DFT-LDA predicts that In3AlP3As [Pmm2] has a calculated energy gap of 0.75 eV.

DFT (PBEsol) gives GaNbTiZr [Cmm2, #35] a calculated energy gap of 0.00 eV.

LC-ωPBE gives TlLi2AsSe4 [I-42m, #121] a calculated energy gap of 6.08 eV.

HISS gives Ru2SrGeAs [I4mm, #107] (+2% biaxial strain parallel to (001)) a calculated energy gap of 0.00 eV.

LAK predicts that Ag2MnSiS3Se [Cm] has a calculated energy gap of 1.64 eV.

DD-r²SCANH predicts that Sn2TiC3 [P63mc, #186] has a calculated energy gap of 1.72 eV.

BEEF-vdW predicts that Sr2Sb2O2S3 [C2/m, #12] (+2.4% biaxial strain in (001), no Poisson relaxation) has a calculated energy gap of 1.20 eV. As measured, unstrained Sr2Sb2O2S3 (P21/c) has a band gap of 2.44 eV (powder, diffuse reflectance).

DFT (r2SCAN) gives KAgZrF6 [P312] (at 10 GPa) a calculated energy gap of 3.45 eV.

N12 gives VAlBa2O6 [Fm-3m, #225] (at the lattice parameters of Sr2AlVO6) a calculated energy gap of 1.41 eV.

DFT-LDA predicts that Pb4F4I3Br [I4mm, #107] has a calculated energy gap of 1.72 eV.

optB88-vdW predicts that HgBr2 [Cmc21, #36] has a calculated energy gap of 2.18 eV. When HgBr2 (Cmc21) is measured, the band gap is 3.3 eV.

hybrid DFT (HSE06) gives Al2In3PSb4 [R3m, #160] a calculated energy gap of 0.31 eV.

sX-LDA gives K2Pd2PtTe4 [C2/m] a calculated energy gap of 0.68 eV.

DFT (r2SCAN) predicts that Hg3CaF8 [Pm-3m, #221] has a calculated energy gap of 2.27 eV.

hybrid DFT (HSE06) gives wurtz-stannite CdAg2SiS4 (+2.4% biaxial strain in (010), no Poisson relaxation) a calculated energy gap of 2.12 eV. Experiment gives unstrained CdAg2SiS4 (Pmn21) a band gap of 2.56 eV (powder, diffuse reflectance).

evGW0@r²SCAN predicts that Ag2BaGeSSe3 [P1, #1] has a calculated energy gap of 1.36 eV.

HISS gives In2Ga2STeSe2 [Pm] a calculated energy gap of 1.62 eV.

hybrid DFT (HSE06) predicts that zinc-blende SiGe [F-43m] (+3% shear strain between [001] and [110]) has a calculated energy gap of 0.96 eV. In the lab, Si0.5Ge0.5 (alloy, amorphous) shows an optical gap of 1.43 eV (film, hydrogenated a-Si,Ge:H, about 50 at.% Ge, magnetron sputtered, Tauc plot).

LDA+SOC predicts that Rh3Ni2 [C2/m] has a calculated energy gap of 0.00 eV.

DFT (PBEsol) predicts that La4PAsSb2 [P2/m, #10] (under uniaxial strain of -0.5% in the [001] direction) has a calculated energy gap of 0.00 eV.

DFT (r2SCAN) gives Nb2HfO7 [Pa-3, #205] (at 6 GPa) a calculated energy gap of 4.68 eV.

DD-PBE0 gives ScAl4N5 [I-4m2] a calculated energy gap of 4.22 eV. Measurements on Al0.8Sc0.2N (alloy, P63mc) find a band gap of 5.0 eV (film, absorption edge from spectroscopic ellipsometry).

DFT (PBEsol) gives MgSc2Ga [Fm-3m] a calculated energy gap of 0.00 eV.

HSE03 predicts that CuNi [P-6m2, #187] (at the lattice parameters of PdCu) has a calculated energy gap of 0.00 eV.